With r2SCAN, we obtain for Ta2CuBe3 in R-3m (remark: the magnetic order is undecided) a net magnetic moment of 0.00 μB/atom. With r2SCAN+rVV10 with independent particles and HSE06's gap, at 589 nm, we obtain for Li3LuF6 in R3 (gap: HSE06, wavelength: 589, thickness: 500) a refractive index at 589 nm, if that lies below the direct gap of 1.46 and a birefringence at 589 nm, if that lies below the direct gap of 0.010. With r2SCAN, we obtain for Ca2MgPt2 in Immm a density of 7.47 g/cm³, an energy above competing phases of -25 meV/atom, a cohesive energy of 4.38 eV/atom and a states at Fermi level of 0.41 per eV per atom. Calculations on OsO3 in Fd-3m with a learned potential, on a structure that the potential relaxed and DFT didn't yield a volume by a learned potential, on a structure that it relaxed and DFT didn't of 15.85 Å³ per atom, a formation energy by a learned potential, on a structure that it relaxed and DFT didn't of -0.762 eV per atom and an energy above rivals by a learned potential, on a structure that it relaxed and DFT didn't of 145 meV per atom. Calculations on BaN in C2/m with HSE06 yield a largest atomic moment of 0.17 μB and a magnetisation of 0.06 T. With PBEsol, we obtain for LiPtSb in F-43m (wavelength: 633, thickness: 10) a chroma C* of 36, a share of sunlight that a flat surface absorbs of 26 %, a transmittance of daylight through a film 10 nm thick of 63 %, a width of the hyperbolic range of photon energy of 0.00 eV, a contrast of the reflectance between polarisations at 633 nm of 0 points and a mean absorption of a small sphere in water from 400 to 700 nm of 43.8 μm² per μm³. As measured, HI (C2/c) has a volume of 28.91 Å³/atom (diffraction). With r2SCAN+rVV10, we obtain for HI in P42/n a volume of 28.3 Å³/atom. Calculations on TiSiSe4 in Cmcm with HSE06 yield a calculated band gap of 0.00 eV. Calculations on WOBr2 in C2/m with r2SCAN+rVV10 yield a least plasma energy over polarisations of 0.53 eV, a share of sunlight that a flat surface absorbs of 61 %, a plasmonic quality −ε1/ε2 at 633 nm of 0.00 and a reflectance at 633 nm of 37 %. Calculations on Mg2Pd9Pb in I4mm with r2SCAN, from the optical spectrum yield a plasma energy of the free electrons of 3.33 eV. Calculations on Ca2PbSnSe4 in Cmmm with r2SCAN, of the electrons alone, at long wavelengths yield a birefringence of 0.184 and a refractive index of 3.794. With r2SCAN, we obtain for Ca6GeN2Se in Cmmm a volume of 21.7 Å³/atom. With r2SCAN, we obtain for SrNiGeH in P4/nmm a density of 5.19 g/cm³, an energy above competing phases of 8 meV/atom, a cohesive energy of 3.73 eV/atom and a states at Fermi level of 0.30 per eV per atom. With r2SCAN, we obtain for LiH2PO4 in Cc a calculated band gap of 6.33 eV. Calculations on Th3PdAl5 in P-62m with r2SCAN yield a volume of 22.3 Å³/atom. Calculations on CsPCl6 in R-3 with time-dependent LDA yield a main peak of electron energy loss by TDDFT of 22.8 eV. With r2SCAN+rVV10, we obtain for Hf2Cl7 in C2 a static dielectric constant of 9.2. Calculations on YIrAl in Pnma with PBE yield a calculated band gap of 0.00 eV. With r2SCAN+rVV10, we obtain for NaAlSeS in Pna21 a density of 2.75 g/cm³, an energy above competing phases of 8 meV/atom and a cohesive energy of 3.97 eV/atom. With r2SCAN, we obtain for Cs2HfI6 in P-3m1 an electronic permittivity by r2SCAN of 4.10. Calculations on Na2(N3)(OCN) in R3m with r2SCAN yield a volume of 14.1 Å³/atom. Calculations on BiBr2Cl in Pnma with r2SCAN+rVV10 yield a mean electron effective mass of 0.60 m_e. With PBEsol, we obtain for MgHf2RuRh2 in P4/mmm a volume of 16.1 Å³/atom. Calculations on Ag4SeS in Amm2 with HSE06 yield a net magnetic moment of 0.00 μB/atom.